DFT results

With DFT (PBEsol), we obtain for Al2NiPtCo2 [P4mm] a magnetization M of 0.2 Bohr magnetons per atom.
Calculations on SnCdGe2O6(010) surface [C2/c] (10.0 Å thin film) with HSE06 hybrid DFT yield an electron affinity (EA) of 3.5 eV.
With r2SCAN meta-GGA, we obtain for the point defect I(Cl) (site 2 of 4) in Sc5CCl8 [C2/m] (1 out of 16) an a-axis length of 18.42 Å, a lattice constant b of 3.557 Å, a c of 12.22 Å, a ⟨d⟩ from the doped site to its 3 NNs of 2.856 Å and a ΔV/V (per-atom volumes) of 3.090 %.
With r²SCAN+D3(BJ), we obtain for Hf2ZrS6 [P-31m] a single-crystal elastic constant C33 of 38.14 GPa, a single-crystal elastic constant C44 of 10.23 GPa and a polycrystalline Poisson's ratio ν (Hill average) of 0.219.
Calculations on Zr2Si(10-10) surface [P-62m] (6.3 Å thin film) with r2SCAN meta-GGA yield a surface formation energy of 2.1 J/m².
Calculations on AlTaY(100) surface [P4/nmm] (6.1 Å thin film) with DFT (PBEsol) yield an electronic DOS in a window of about ±0.2 eV centered on the Fermi energy of 1.390 states/eV per atom.
With r²SCAN+D3(BJ)-ATM, we obtain for Rh5Ge3(100) surface [Pbam] (13.5 Å thin film) (remark: doubtful: it includes the strain energy of another functional's geometry) a surface formation energy of 1.8 J/m².
Calculations on BiScO3(100) surface [Pnma] (5.8 Å thin film) with HSE06 hybrid DFT yield an average nearest-neighbour interatomic distance of 2.049 Å, a slab thickness d between the centres of the outermost atoms of 4.735 Å and a minimum atomic pair distance r_min of 2.002 Å.
With r2SCAN meta-GGA, we obtain for RuFe2CrTa2 [C2/m] (remark: doubtful: the cell and its end members may not have kept one structure) a ΔE_mix vs. R-3m Ta2CrFe3 and R-3m Ta2CrRu3 of -18.75 meV atom⁻¹.
Calculations on a slab cut parallel to the (001) plane of Sn2Sr5 (about 8 Å thick, with lead in place of the outermost tin) with WC (remark: doubtful: the gap is so narrow that the bands may be crossed or inverted) yield a calculated energy gap of 0.0 eV.
Calculations on the point defect Ni(Ge) in hexagonal GeSb4Te7 (1 out of 4) with r²SCAN+rVV10 yield a calculated largest gap near EF of 0.204 eV and a calculated energy separation between the highest filled and lowest empty states of 0.204 eV. As measured, GeSb4Te7 (amorphous) has an optical gap of 0.5 eV (film, optical transmission).
Calculations on the point defect V(Ba)^0 in Sn2Mg6Ba [P4/mmm] (supercell size: 36 atoms) with r2SCAN meta-GGA yield an average nearest-neighbor outward relaxation at the defect site of -0.041 Å and a maximum change in position of a host atom of 0.074 Å.
Calculations on the (010) surface of Mg3S2Se [Immm] (10.6 Å film) with HISS yield a calculated minimum direct band gap of 4.078 eV.
With DFT-LDA, we obtain for cubic CaGeO3 perovskite a volume per atom of 10 A^3/atom. In the lab, CaGeO3 (Pnma) shows a volume of 10.32 Å³/atom (diffraction).
With HISS, we obtain for the point defect Pb(W) (site 2 of 2) in W2Nb2Ti3N7 [P3m1] (25% Pb-doped) an electronic DOS in a window of about ±0.4 eV centered on the Fermi energy of 0.267 states/eV per atom.
With DFT-LDA, we obtain for the point defect Ge(Si) in RhRuSr2Si2 [P-4m2] (25% Ge-doped) an electronic DOS in a window of about ±0.4 eV centered on the Fermi energy of 0.514 states/eV per atom.